{"compound": "HfIrZn", "space_group": "Cmcm", "method": "r2SCAN meta-GGA", "total magnetic moment per atom [μ_B/atom]": 0.00}
{"compound": "InAsSe", "space_group": "Pnma", "method": "r²SCAN+rVV10", "ΔEf [eV per atom]": -0.41}
{"compound": "Zn2GeSiN4", "space_group": "P2_1", "method": "HSE06 hybrid DFT", "calculated lowest direct bandgap [eV]": 4.20}
{"compound": "Mn3Fe3Ge2", "space_group": "P-6m2", "system": "(10-10) surface", "method": "RPBE", "E_ads(N) from RPBE [eV]": -0.90}
{"compound": "U2Tc", "space_group": "Cmmm", "method": "r²SCAN+rVV10", "cell volume per atom [Å^3/atom]": 18.5}
{"compound": "Ag2MgSnSe4", "space_group": "I-4", "method": "r2SCAN meta-GGA", "formation energy E_f of the most favorable swap defect between two different elements [eV]": 0.28}
{"compound": "Zn3TeS2", "space_group": "Cc", "system": "(010)-oriented surface", "method": "r2SCAN meta-GGA", "surface formation energy [J m⁻²]": 0.36}
{"compound": "Y3InO", "space_group": "Pm-3m", "system": "(100)-oriented surface", "method": "r2SCAN meta-GGA", "remark": "on the Y2O side of (100), next to Y", "dissociation barrier of adsorbed H2 (r2SCAN) [eV]": 0.33, "r2SCAN activation energy for H2 dissociation from the gas phase [eV]": 0.007, "r2SCAN final-state (FS) energy of H2 split into neighbouring adsorbates [eV]": -1.96, "ETS(H2 dissociation, r²SCAN) [eV]": 0.01}
{"compound": "MgZn2-type KAg2", "system": "(10-10)-oriented surface", "method": "the study of adsorption in BEEF-vdW (on RPBE's structures)", "BEEF-vdW error estimate for E_ads(O) [eV]": 0.26, "BEEF-vdW ensemble standard deviation of the OOH adsorption energy [eV]": 0.29, "standard deviation of E_ads(O) − E_ads(OOH) over the BEEF-vdW ensemble [eV]": 0.24}
{"compound": "AgSi26C27", "space_group": "F-43m", "method": "r2SCAN meta-GGA", "mass per unit volume [g/cc]": 3.41, "energy above the convex hull of competing phases [meV atom⁻¹]": 114, "cohesion energy [eV per atom]": 6.28}
{"compound": "SnGe7Te8", "space_group": "R3m", "system": "N interstitial", "method": "r²SCAN+rVV10, against HSE06's band edges", "depth of the defect's deepest level from the nearer band edge [eV]": 0.24}
{"compound": "211 MAX phase Nb2AlC", "system": "(10-10)-oriented surface", "method": "DFT (PBEsol)", "surface formation energy [J m⁻²]": 2.36}
{"compound": "Sr16TaNb7O24N8", "space_group": "Amm2", "method": "r2SCAN meta-GGA", "ΔEf [eV per atom]": -2.72}
{"compound": "Ta2Nb", "space_group": "Fmmm", "system": "(001) surface", "method": "r2SCAN meta-GGA", "surface formation energy [J m⁻²]": 2.36}
{"compound": "spinel ZnGa2O4", "space_group": "Fd-3m", "method": "a hybrid's calculation of manganese's light (HSE06 ΔSCF on r²SCAN+U's structure, scaled to measurement)", "luminescence energy of divalent manganese [eV]": 2.416}
{"compound": "8H-silicon carbide", "space_group": "P6_3mc", "system": "Cu-for-Si substitution", "method": "r²SCAN, against HSE06's band edges", "donor transition level below the conduction band minimum [eV]": 2.15, "acceptor ionization energy [eV]": 1.51, "depth of the defect's deepest level from the nearer band edge [eV]": 1.15, "photon energy ħω_max at the maximum of the defect emission band [eV]": 1.30, "classical capture barrier [eV]": 2.08}
{"compound": "MnPt5Sn", "space_group": "P4/mmm", "method": "r2SCAN meta-GGA", "cell volume per atom [Å^3/atom]": 16.8}
{"compound": "ZnInAsTe", "space_group": "R3m", "system": "pair: In Zn", "method": "a learned potential, in random cells that it relaxed and DFT didn't", "E_ord (MLIP energies, cells relaxed with the MLIP and not DFT) [meV atom⁻¹]": 54}
{"compound": "potassium calcium chloride", "space_group": "Cmcm", "method": "r2SCAN meta-GGA", "total magnetic moment per atom [μ_B/atom]": 0.00}
{"compound": "TlTaO4", "space_group": "P2/c", "method": "r2SCAN meta-GGA", "mass per unit volume [g/cc]": 9.69, "energy above the convex hull of competing phases [meV atom⁻¹]": -27, "cohesion energy [eV per atom]": 5.72}
{"compound": "TbCu3Te3", "space_group": "R-3", "system": "(0001)-oriented surface", "method": "r2SCAN meta-GGA", "surface formation energy [J m⁻²]": 0.18}
{"compound": "Al8Sb7P", "space_group": "F-43m", "method": "HSE06 hybrid DFT", "ΔEf [eV per atom]": -0.31}
{"compound": "1T-zirconium disulfide", "method": "r²SCAN+rVV10", "mass per unit volume [g/cc]": 3.76, "energy above the convex hull of competing phases [meV atom⁻¹]": -55, "cohesion energy [eV per atom]": 5.84, "expt.": "density 3.82 g/cm³ (pycnometry), cohesive energy 5.98 eV per atom (heats of formation)"}
{"compound": "LiNbTeO6", "space_group": "R3", "method": "r2SCAN meta-GGA", "ΔEf [eV per atom]": -2.00}
{"compound": "LiYB", "space_group": "Cmcm", "method": "r2SCAN meta-GGA", "shear modulus G [GPa]": 27, "elastic modulus [GPa]": 63}
{"compound": "kyanite (Al2SiO5)", "space_group": "P-1", "method": "r2SCAN meta-GGA", "effective electron mass mn* in the direction of lowest mass [m0]": 0.42, "heaviest principal electron mass [m0]": 0.43, "energy of the next band above the CBM at the same k-point, relative to the CBM [eV]": 1.81, "minimum energy separation to the next conduction band for states near the CBM [eV]": 1.72, "energy of the lowest opposite-spin conduction state above the conduction band minimum [eV]": 0.00, "hole effective mass in the lightest direction [m0]": 1.73}
{"compound": "InNb3O9", "space_group": "Cc", "method": "r2SCAN meta-GGA", "cell volume per atom [Å^3/atom]": 12.3}
{"compound": "Cd2ZnSe3", "space_group": "Cc", "system": "carriers: holes", "method": "HSE06 with spin-orbit coupling where it matters, averaged at 300 K, over all directions", "average hole effective mass (HSE06) [m0]": 0.70}
{"compound": "AgCd2AlS4", "space_group": "I-42m", "method": "DD-RSH-CAM with spin-orbit coupling", "calculated VBM–CBM gap [eV]": 3.13}
{"compound": "Sc5Se4S", "space_group": "R-3m", "method": "r²SCAN+rVV10", "cell volume per atom [Å^3/atom]": 19.6}
{"compound": "Mn6AlGe", "space_group": "P4/mmm", "system": "(001)-oriented surface", "method": "r2SCAN meta-GGA", "surface formation energy [J m⁻²]": 1.55}
{"compound": "lithium hexafluoroarsenate", "space_group": "R-3", "method": "HSE06 hybrid DFT", "calculated lowest direct bandgap [eV]": 8.46, "calculated energy gap including spin-orbit interaction [eV]": 8.41}